DFT results

compound, space group, functional, minimum direct band gap (evGW0) [eV], experiment
cubic CsSnBr3, Pm-3m, evGW0 from PBE, 1.00, -
cubic BaSnO3, -, evGW0 from r2SCAN, 3.64, "smallest direct gap 3.5 eV (cubic perovskite, approximate)"
Be1 Ca2 N2, I4/mmm, evGW0 from PBE, 2.49, -
Bi3O2S2Cl, I4mm, evGW0 from PBE, 1.15, -
β-BaP2O6, -, evGW0 from r2SCAN, 9.36, -
MgS, F-43m, evGW0 from r2SCAN, 5.82, -
K2 Pt1 Se2, Immm, evGW0 from PBE, 2.98, -
CrVO4-type InPO4, -, evGW0 from PBE, 6.04, -
RbAsSe2, P-1, evGW0 from r2SCAN, 2.99, -
N1 Na1 O1 Ti1, Pmmn, evGW0 from PBE, 1.88, -
La1 Li2 N3 Si1, C2/m, evGW0 from r2SCAN, 3.29, -
delafossite CuGaO2, R-3m, evGW0 from PBE, 3.38, "CuGaO2 (Pna21): band gap 1.47 eV (powder, diffuse reflectance absorption edge)"
Hg1 Rb2 Te2, Ibam, evGW0 from r2SCAN, 2.85, -
Mg(BH4)2, I-4m2, evGW0 from r2SCAN, 10.83, -
As3 Mg4 Na1 O12, I-42d, evGW0 from r2SCAN, 7.58, -
LiH, Fm-3m, evGW0 from PBE, 5.28, -
M'-YTaO4, -, evGW0 from r2SCAN, 7.02, "YTaO4 (C2/c): optical gap 5.0 eV (single crystal, absorption edge from Tauc plots of polarized transmittance)"
H3 K3 Pd1, P4/mmm, evGW0 from r2SCAN, 2.76, -
double perovskite Ba2InNbO6, -, evGW0 from r2SCAN, 5.82, -
B2 Se4 Zn1, I-4, evGW0 from PBE, 3.66, -
As2 Mg2 Sr1, I4/mmm, evGW0 from PBE, 2.11, -
NaBr2(ClO2), C2, evGW0 from PBE, 3.90, -
Ba1 O6 Sr1 Ti2, Cm, evGW0 from r2SCAN, 4.68, "Ba1 O6 Sr1 Ti2 (alloy, Pm-3m): smallest direct gap 3.96 eV (film, optical transmittance)"
Al1 Re1 Si1, P4/nmm, evGW0 from PBE, 1.45, -
Cl2 Ge1 Na2 Se1, Pmn2_1, evGW0 from r2SCAN, 1.35, -
Ba2 H1 Nb1 O6 Sr1, P1, evGW0 from r2SCAN, 5.98, -
As4 Cd1 Mg1 Si2, I-4, evGW0 from r2SCAN, 2.20, -
CaAl2Si2-type BaCd2As2, -, evGW0 from PBE, 0.84, "band gap 0.73 eV (powder, photoluminescence)"
wurtzite MgSe, -, evGW0 from r2SCAN, 4.82, "MgSe (zinc blende, F-43m): band gap 4.05 eV (300 K)"
Na2GeBr4, Fmm2, evGW0 from r2SCAN, 4.23, -
Li2 Na2 P2 Sr1, R-3m, evGW0 from r2SCAN, 2.54, -
Br1 O1 Sc1, Pmmn, evGW0 from PBE, 6.93, -